With DFT-PBEsol, we obtain for Hf3Zr2TiCu6 in Cmm2, orthorhombic a formation energy of -0.14 eV per atom.
Calculations on VRu4Ge3 in I4/mmm, tetragonal with DFT (LDA) (remark: doubtful: it includes the strain energy of another functional's geometry) yield a formation energy of -0.28 eV per atom.
Calculations on BaZn2As2 in P-3m1, trigonal (-1% (0001) biaxial strain) with DFT-r2SCAN yield an onset of strong absorption (10 per μm) of 1.709 eV, a reflectance at 589 nm of 40.22 %, a refractive index at 589 nm of 4.020, an extinction coefficient at 589 nm of 1.303, a refractive index at 193 nm of 1.223 and an extinction coefficient at 193 nm of 2.367.
Calculations on C2H4As4 in Cc, monoclinic with r2SCAN+D3(BJ) yield an electron effective mass of 0.67 electron masses.
Calculations on Sr2NiAuAl4 in Amm2, orthorhombic (-1% (001) biaxial strain) with DFT-r2SCAN yield a volume of 21.8 Å³ per atom.
With PET-MAD-S 1.6 (machine-learned potential), we obtain for TiPd2Ag4 in C2/m, monoclinic a formation energy of -0.18 eV per atom.
With DFT-HSE06, we obtain for Zr2PtNi3Si4 in P-4m2, tetragonal (remark: without LO-TO splitting) a highest zone-center phonon of 455 cm⁻¹.
Calculations on CoAg2Cu2 in I4/mmm, tetragonal (+2% (001) biaxial strain) with DFT (LDA) (remark: doubtful) yield a magnetocrystalline anisotropy (positive for an easy axis) of 0.040 meV/atom and a magnetocrystalline anisotropy per volume (positive for an easy axis) of 0.505 MJ/m³.
Calculations on tetragonal YC2 in I4/mmm, tetragonal with DFT (LDA) yield a density of states within about 0.2 eV of the Fermi level of 0.259 states/eV per atom and a mean Fermi velocity of 9.286 10⁵ m/s.
With DFT-HSE06, we obtain for T′-La2CuO4 a volume of 14.3 Å³ per atom. Measurements on La2CuO4 (Cmce) find a volume of 13.58 Å³/atom (diffraction).
With PBEsol+SOC, we obtain for FeIr2 in P-3m1, trigonal (parallel spins) a largest spin moment on one atom of 2.276 μB and a largest orbital moment on one atom, in size of 0.084 μB.
Calculations on RuPdSi in P4/nmm with DFT-r2SCAN yield a density of states within about 0.2 eV of the Fermi level of 0.923 states/eV per atom.